Crystal	Symmetry	Method	Remark	Formation energy [eV per atom]	experiment
Ga2AlAs3	P3m1	SCAN	doubtful: it includes the strain energy of another functional's geometry	-0.44	-
ZnCd3Se2STe	Pm	PET-MAD-S 1.6 (machine-learned potential)	-	-0.74	-
Cs6OCl4	#167	DFT-PBE	doubtful: it includes the strain energy of another functional's geometry	-1.70	-
BaCu2As2	I4/mmm	r2SCAN+D3(BJ)	-	-0.61	-
Mg2Zn3S3Se2	#160	PW91	doubtful: it includes the strain energy of another functional's geometry	-1.00	-
ScInN2	#12	vdW-DF-cx	doubtful: it includes the strain energy of another functional's geometry	-0.97	-
MgZnO2	#166	DFT-PBEsol	doubtful: it includes the strain energy of another functional's geometry	-2.16	-
TaNb4N5	#187	r2SCAN+SOC	doubtful: it includes the strain energy of another functional's geometry	-1.33	-
Sc2AlInN4	#47	DFT-r2SCAN	-	-1.32	-
Mg2Zn2SiGeS8	#12	DFT (LDA)	doubtful: it includes the strain energy of another functional's geometry	-0.80	-
Cs2Ga2TeS3	P1	DFT-PBE	-	-0.99	-
Li8H6O6BrCl	Pm	SevenNet-0 (machine-learned potential)	-	-1.64	-
TaW2ZrSe6S2	#6	DFT (LDA)	doubtful: it includes the strain energy of another functional's geometry	-0.83	-
YAlO3	#167	SCAN	doubtful: it includes the strain energy of another functional's geometry	-3.72	YAlO3 (perovskite, Pnma): formation enthalpy = -1813.4 kJ/mol, or -3.7589 eV/atom (298 K)
LaNiPt4	#65	SevenNet-l3i5 (machine-learned potential)	-	-0.71	-
β-Ga2O3	#12	PW91	doubtful: it includes the strain energy of another functional's geometry	-1.80	formation enthalpy = -1089 kJ/mol (298 K, Kubaschewski thermochemical tables)